DFT results

SbTe in P-3m1 was studied in rVV10, where its average volume per atom equals 33.9 A^3/atom. orthorhombic ordered AlSe0.5S0.5 in Pmn21 (+1.6% [100] uniaxial strain) was studied in HSE06@PBE, where its calculated E_g equals 2.43 eV. GeSi2 in C2/c was studied in HSE, where its calculated minimum vertical band gap equals 1.111 eV. ScInO3 in R32 (+2% biaxial strain in the (0001) plane, other dimensions held) was studied in GGA-PBE, where its electron effective mass equals 0.33 m0. monoclinic Te2PbO6 in P21/c was studied in MACE-MPA-0 (machine-learned potential) (remark: doubtful: it relaxed to a cell whose proportions differ from the given one's by over 8%), where its bulk elastic modulus equals 29 GPa. ilmenite-type MnSnO3 in R-3 was studied in r²SCAN+rVV10, where its net spin moment equals 0.00 Bohr magnetons per atom. cubic perovskite RbGeBr3 was studied in DFT-LDA, where its ΔE_f equals -1.38 eV per atom. GeSi5 in P3m1 (+2% biaxial strain in the (0001) plane, other dimensions held) was studied in PET-OMAD-S (machine-learned potential), where its strain-induced change in total energy equals 10.20 meV atom⁻¹ and its half-trace of the in-plane stress tensor (compression negative) equals 3.896 GPa. tetragonal KLaHf2O6 (potassium lanthanum hafnium oxide) in P4/mmm was studied in GGA-PBE (remark: without LO-TO splitting), where its highest Γ-point phonon frequency equals 750 1/cm. Within RPBE, monoclinic ordered Ta0.25Nb0.75S2 in P2/m ((001) biaxial strain, ε = +1.5%) is found to have a calculated E_g of 0.00 eV. Within GGA-PBEsol, tetragonal MgIn2Te4 (magnesium indium telluride) in I-4 is found to have a D_calc of 5.255 g cm⁻³, a mean nearest-neighbour distance of 2.805 Å, a lattice constant a of 6.229 Å, a unit cell dimension c of 12.45 Å and a mean bond length between the Mg site and its 4 nearest neighbours of 2.806 Å. As measured, MgIn2Te4 (β-Cu2HgI4 type, I-42m) has a density of 5.39 g/cm³. hexagonal ZnTe (zinc telluride) in P6422 was studied in GW (G₀W₀@LDA), where its calculated E_g equals 0.95 eV. As measured, ZnTe (F-43m) has a band gap of 2.26 eV.